Calculated properties

PrNi (#63) was studied in a learned potential, at 300 K with vibrations, on a structure that the potential relaxed and DFT didn't, where its finite-temperature volume V at 300 K (MLIP, vibrations included) equals 21.56 Å³/atom. As measured, it has a volume of 22.06 Å³/atom (diffraction).